Computed values

TiMo4Co [C2/m], lattice parameters set to TiMo4Al values by DFT (r2SCAN) => average nearest-neighbor distance ⟨dNN⟩ 2.677 Å, average distance from the Co site to its 14 nearest neighbors 2.900 Å
HgZnSSe [R3m] by DFT-PBEsol => atomic volume 24 Å3/atom
Ga3AlTeSe3 [P3m1] by PET-OMAD-S+D3(BJ) (machine-learned potential) => polycrystalline shear modulus in the Voigt-Reuss-Hill approximation 21.16 GPa, VRH Young's modulus 53.35 GPa, elastic modulus C11 88.15 GPa, elastic modulus C12 26.83 GPa, elastic modulus C13 15.64 GPa, elastic modulus C33 54.35 GPa
Hf4GaO8 [F-43m], -1.5% biaxial (001) strain at constant perpendicular cell length by DFT (r2SCAN) => average nearest-neighbor distance ⟨dNN⟩ 2.122 Å, shortest O–X distance (X in the first shell) 2.100 Å, first-shell O bond distance (max.) 2.302 Å
Ge3Sc2Se2Te4 [R3m] by MACE-MPA-0 (machine-learned potential) (remark: doubtful: it includes the strain energy of another functional's geometry) => formation energy -0.6 eV/atom
MnCo4Ga3 [Pmmm] by DFT-PBEsol => a-axis length 2.881 Å, lattice parameter b 4.001 Å, lattice constant c 8.002 Å, crystallographic density Dx 8.998 g/cc, average nearest-neighbor distance ⟨dNN⟩ 2.449 Å, shortest Mn–X distance (X in the first shell) 2.463 Å
FePb2TaO6 [I4/m] by hybrid DFT (HSE06) (remark: not the ground state) => magnetic moment 0.5 μB per atom
Ti3Cu [Pm-3m], biaxially strained by +1% in the (110) plane by DFT-PBEsol => crystallographic density Dx 5.701 g/cc, average nearest-neighbor distance ⟨dNN⟩ 2.726 Å, shortest Ti–X distance (X in the first shell) 2.726 Å, first-shell Ti bond distance (max.) 2.798 Å
RuCuAl4 [C2/m] by LDA+SOC => density of states within about 0.2 eV of the Fermi energy 0.223 states/eV per atom
C4H4N8 [P2_1/c], external pressure of 1.5 GPa by HSE06+D3 => calculated band gap Eg 3.4 eV
TaNb2W4Ti [R-3m] by MACE-MPA-0 (machine-learned potential) => atomic volume 17 Å3/atom
Sr3Zn2Sn2 [Immm] by DFT (r2SCAN) => a-axis length 4.601 Å, lattice parameter b 4.888 Å, lattice constant c 19.31 Å, crystallographic density Dx 4.827 g/cc, average nearest-neighbor distance ⟨dNN⟩ 2.939 Å, shortest Zn–X distance (X in the first shell) 2.472 Å
TiNb2Ru4Al [R-3m] by optB88-vdW => density of states within about 0.2 eV of the Fermi energy 0.451 states/eV per atom
MgMnGe [P4/nmm] by WC (remark: doubtful: it includes the strain energy of another functional's geometry) => formation energy -0.2 eV/atom
Ba2ZnMg [Imm2] by r2SCAN+SOC (remark: doubtful: it includes the strain energy of another functional's geometry) => formation energy -0.1 eV/atom
RePd5Pb [P4/mmm] by PET-OMat-S (machine-learned potential) (remark: without LO-TO splitting) => highest optical phonon frequency at Γ 214 cm^-1
HfZr6In [Cmmm], Cmmm order by DFT (r2SCAN) => crystallographic density Dx 7.633 g/cc, average nearest-neighbor distance ⟨dNN⟩ 3.117 Å, a-axis length 6.352 Å, lattice parameter b 19.01 Å, lattice constant c 9.089 Å
PtPdPb4 [P4/mmm] by DFT-PBEsol => formation energy -0.2 eV/atom
SeO2 [Pmc21], +1% biaxial strain in the (010) plane by DFT (LDA) => atomic volume 13 Å3/atom; vs measured: unstrained SeO2 (P42/mbc): volume = 14.75 Å³/atom (286 K, diffraction)
hcp In [P63/mmc] by DFT (r2SCAN) => density of states within about 0.2 eV of the Fermi energy 0.463 states/eV per atom, ⟨vF⟩ 13.97 10⁵ m/s
Ge2STe [R3m], biaxially strained by +0.75% in the (0001) plane by optB86b-vdW => atomic volume 24 Å3/atom
Ca2Sc2O5 [P4/mmm] by mBEEF => formation energy -3.3 eV/atom
C6H2B2Cl2O4 [P-1], external pressure of 4 GPa by HSE06+D3(BJ) => atomic volume 11 Å3/atom; vs measured: C6H2B2Cl2O4 (P-1) at ambient pressure: volume = 13.04 Å³/atom (100 K, diffraction)
VFe2Ni3 [P4/mmm], biaxially strained by +0.8% in the (001) plane by DFT (r2SCAN) => magnetic moment 1.2 μB per atom
PbHg2Te3 [P-3m1], at 3 GPa by hybrid DFT (HSE06) => calculated band gap Eg 0.0 eV
Mg4Zn3CdS8 [C2] by PET-MAD-S 1.6 (machine-learned potential) => softest optical mode frequency at q = 0 (negative if unstable) 63.29 cm^-1
Sc4Hf2TlIn [P4/mmm], -0.75% biaxial strain in the (001) plane by PET-OMAD-S (machine-learned potential) => atomic volume 22 Å3/atom
Sr2Ca2SiGe [Imma], biaxially strained by +1.5% in the (001) plane by DFT (r2SCAN) => calculated band gap Eg 0.8 eV
FePt5 [C2/m] by mBEEF (remark: doubtful: it includes the strain energy of another functional's geometry) => formation energy 0.1 eV/atom
Mn2Ni5Co [P3m1] by DFT (r2SCAN) => density of states within about 0.2 eV of the Fermi energy 0.842 states/eV per atom, spin polarization near the Fermi level -64.71 %, maximum spin magnetic moment on a single atom 3.619 Bohr magnetons
Nb2Fe3Ni [R-3m], spins parallel by WC => density of states within about 0.2 eV of the Fermi energy 0.984 states/eV per atom, spin polarization near the Fermi level 21.09 %, maximum spin magnetic moment on a single atom 1.187 Bohr magnetons
Sc2Pd6B [Fm-3m] by DFT (LDA) (remark: doubtful: the average over energy may be far from the value at the Fermi level itself, and can even change the other way) => density of states within about 0.2 eV of the Fermi energy 0.714 states/eV per atom